Simulation summary

[PBEsol] CsF6KPd [F-43m]: density = 3.985 g/cm³, mean distance to the nearest neighbour = 2.183 Å, lattice constant a = 8.681 Å, mean distance from Cs to its 12 nearest neighbours = 3.079 Å, mean distance from K to its 12 nearest neighbours = 3.079 Å
[rVV10] δ3-molybdenum mononitride, O dopant on a N site (site 2 of 2), doped with 12.5% oxygen: density of states within about 0.4 eV of the Fermi level = 0.380 states/eV per atom
[LDA] Fe4C [Pm-3m], O substituting for C, 25% O (remark: doubtful): mean distance from the doped site to its 6 nearest neighbours = 1.839 Å, change in volume per atom = 0.897 %
[PBE+D2] Ni3Ga [Pm-3m], (111) surface, 8.1 Å film (remark: doubtful: it includes the strain energy of another functional's geometry): surface energy = 2.41 J/m2
[r2SCAN+rVV10] Pb2ZrTiO6 [P4mm], neutral O vacancy (next to 1 Zr), 30-atom cell, from the pure elements: formation energy = 5.59 eV
[PBEsol] WMo2 [P-3m1], (10-10) surface, 15.4 Å film: surface energy = 3.33 J/m2
[SevenNet-0 (machine-learned potential)] elemental silver: volume = 18.1 Å³/atom [measured: volume = 17.05 Å³/atom (293 K, diffraction)]
[r²SCAN] As2Ga3P [I-4m2], (100) slab, 6.0-Å-thick slab: mean distance to the nearest neighbour = 2.395 Å, distance between the film's outermost nuclei = 4.467 Å, shortest distance between two atoms = 2.346 Å
[HSE06@PBE] α-cristobalite SiO2 [P41212], neutral Si vacancy, 24-atom cell: calculated widest gap near the Fermi level = 3.598 eV, calculated gap between filled and empty levels = 2.194 eV, net spin moment of the cell = 4 μB, largest spin moment on one atom = 0.568 μB [measured: undoped SiO2 (amorphous, fused silica): band gap = 8.9 eV]
[EAM (force field)] L10 NiCu [P4/mmm]: volume = 11.3 Å³/atom
[PBE] chalcopyrite silver gallium diselenide, (110) slab, 8.6-Å-thick slab: calculated smallest direct gap = 1.337 eV [measured: bulk AgGaSe2 (I-42d): band gap = 1.8 eV]
[PBE+D3(BJ)] Pt2STe [R3m]: lattice constant a = 3.757 Å, lattice constant c = 19.20 Å, density = 11.68 g/cm³, mean distance to the nearest neighbour = 2.467 Å, mean spacing of the layers = 6.399 Å
[PBE] AlAsIn3P3 [Pm]: lattice constant a = 6.820 Å, lattice constant b = 4.164 Å, lattice constant c = 7.192 Å
[vdW-DF-cx] MoS4Ta [P-6m2], Re dopant on a Mo site, 1 out of 4: density of states within about 0.4 eV of the Fermi level = 0.426 states/eV per atom
[PBE+D3(BJ)] AlGa4In3Sb8 [Cm]: formation energy = -0.05 eV/atom
[PBE] HfTi2N3 [P-3m1], (10-10) surface, 5.4 Å film: density of states within about 0.2 eV of the Fermi level = 0.527 states/eV per atom
[PBEsol] KHg2 [Imma], (110) surface, 6.5 Å film (remark: doubtful): work function = 2.84 eV
[PBE] O'3-NaNiO2 [C2/m], neutral Na vacancy, 36-atom cell: mean outward shift of the defect site's first shell of neighbours = 0.093 Å, largest shift of a host atom = 0.232 Å
[r²SCAN] tin(IV) selenide [I-42d], (110) slab, 13.4-Å-thick slab: surface energy = 0.51 J/m2
[revPBE+D3(BJ)] zinc silicon nitride [P3m1], (11-20) slab, 9.1-Å-thick slab: electron affinity = 3.86 eV
[MACE-MPA-0+D3(BJ) (machine-learned potential)] Al4GaP5 [I-4m2], (100) slab, 5.8-Å-thick slab: surface energy = 1.08 J/m2
[PBEsol] InGaZnO4 [R3m], neutral O vacancy (next to 3 Ga), 28-atom cell: mean outward shift of the defect site's first shell of neighbours = -0.093 Å, largest shift of a host atom = 0.109 Å
[r2SCAN+rVV10] 2H-tungsten(IV) selenide, vanadium dopant on a W site, 1 out of 8 (remark: doubtful: the moment doesn't fit the electron count, so bands are partly filled on this k-mesh): net spin moment of the cell = 0.687 μB, largest spin moment on one atom = 0.520 μB
[PBEsol] Al5As6In [Cm], Zn dopant on an Al site (site 1 of 5), doped with 20% zinc: lattice constant a = 15.11 Å, lattice constant b = 4.009 Å, lattice constant c = 9.708 Å, mean distance from the doped site to its 4 nearest neighbours = 2.448 Å, change in volume per atom = -0.709 %